When rock-salt SiC [Fm-3m] is calculated with PW91, the density of states within about 0.2 eV of the Fermi level is 0.143 states/eV per atom.
When tausonite (SrTiO$_3$) (at 10 gigapascals) is calculated with DFT (PBEsol), the static dielectric constant is 177.6. Measurements on SrTiO3 (cubic, Pm-3m) at ambient pressure find a static permittivity of 300.
We ran DFT-LDA on Na$_2$HgO$_2$ [I4/mmm] (biaxially strained by +0.8% in the (001) plane) and found that its energy relative to the unstrained cell is 0.674 meV/atom and its mean in-plane stress, positive in tension is 0.937 GPa.
We ran SevenNet-l3i5 (machine-learned potential) on ordered Hf$_{0.2}$Ti$_{0.8}$N [C2/m] and found that its shear modulus (Hill average) is 136.5 GPa and its Young's modulus (Hill average) is 352.5 GPa. When Hf0.2Ti0.8N (alloy, Fm-3m) is measured, the Young's modulus is 447 GPa (film, Berkovich nanoindentation).
We ran DFT (PBEsol) on Zn$_4$S$_2$SeTe [P3m1] (+4.5% uniaxial deformation along [0001]) and found that its volume is 22.5 Å³ per atom.
We ran rigid-ion Morse (force field) on Ruddlesden–Popper Ba$_3$Zr$_2$O$_7$ and found that its volume is 16.1 Å³ per atom.
We ran MACE-MPA-0 (machine-learned potential) on Zr2CuAuIn [Cmmm] and found that its bulk modulus is 101 GPa.
We ran DFT (PBE) on Sr$_2$YSbO$_6$ [Fm-3m] and found that its calculated band gap is 3.58 eV.
We ran DFT (PBEsol) on CoNiAl$_2$ [P4/mmm] and found that its density of states within about 0.2 eV of the Fermi level is 0.576 states/eV per atom and its mean Fermi velocity is 3.843 10⁵ m/s.
We ran PET-OMat-S (machine-learned potential) on Li$_2$Ni$_3$Ga [R-3m] (biaxially strained by +1% in the (10-10) plane) and found that its volume is 13.3 Å³ per atom.
We ran DFT (PBE) on a nanosheet of GeBi$_2$Te$_4$ (in-plane ε$_{xx}$ = ε$_{yy}$ = +1.5%) and found that its mean distance to the nearest neighbour is 3.056 Å, its height between the outermost atoms is 11.19 Å, its shortest distance from Te to its first shell of neighbours is 2.882 Å and its longest distance from Te to its first shell of neighbours is 3.366 Å.
When hexagonal GdCl$_3$ (+2% uniaxial deformation along [0001]) is calculated with DFT (PBEsol), the mean transverse strain is -0.994 %.
When wurtzite AlP [P63mc] is calculated with GW (G0W0 from PBE), the calculated smallest direct gap is 3.260 eV. In experiments on AlP (zincblende, F-43m), the smallest direct gap is 3.63 eV (4 K, optical).
When Fe$_2$PbSb$_3$O$_8$ [Ama2] is calculated with r2SCAN meta-GGA, the largest spin moment on one atom is 4.010 μB.
When MnFeCo3Ni3 [P4mm] (on the lattice of MnFePd3Ni3) is calculated with DFT (PBE), the density of states within about 0.2 eV of the Fermi level is 1.085 states/eV per atom, the spin polarisation near the Fermi level is -64.47 % and the largest spin moment on one atom is 3.439 μB.
When SrFe$_2$PbO$_6$ [P4/mmm] (at 8 gigapascals) is calculated with r2SCAN meta-GGA, the magnetic moment is 0.73 μB per atom.
When HfVAlC [P-3m1] (ordering with P-3m1 symmetry, 25% of pairs unlike) is calculated with DFT (PBE), the density of states within about 0.4 eV of the Fermi level is 0.527 states/eV per atom and the energy relative to the P-3m1 order with 0% unlike pairs is 8.612 meV/atom.
When Cs$_2$PbSe$_3$ [C2/m] (constrained to the Cs$_2$SnSe$_3$ lattice) is calculated with DFT-LDA (remark: doubtful), the electron effective mass is 1.41 electron masses.
When AgBiS$_2$ [R-3m] (+1.2% uniaxial deformation along [11-20]) is calculated with CHGNet 0.3.0+D3(BJ) (machine-learned potential), the lowest optical phonon at the zone centre (negative if imaginary) is -43.16 cm⁻¹.
When SrSnSe$_2$ [R-3m] is calculated with DFT (PBE), the volume is 30.0 Å³ per atom.
We ran PBE+D3 on Bi$_2$TeI [R-3m] (biaxially strained by -3.6% in the (0001) plane) and found that its energy relative to the unstrained cell is 16.37 meV/atom and its mean in-plane stress, positive in tension is -1.970 GPa.
When orthorhombic neodymium iron cobalt germanide NdFe4Co2Ge6 [Cmcm, No. 63] is calculated with DFT (PBE) (remark: 4f levels left out), the calculated gap between filled and empty bands at the mesh's k-points, which can be wider than the band gap (0 if under 0.1 eV) is 0.00 eV.
When ordered Sn$_{0.25}$Si$_{0.25}$Ge$_{0.5}$ [Fmm2] (biaxially strained by +1% in the (001) plane) is calculated with optB88-vdW, the volume is 28.1 Å³ per atom.
When ordered Al$_{0.75}$In$_{0.25}$P [Amm2] (+2.25% uniaxial deformation along [100]) is calculated with WC, the calculated band gap is 1.45 eV.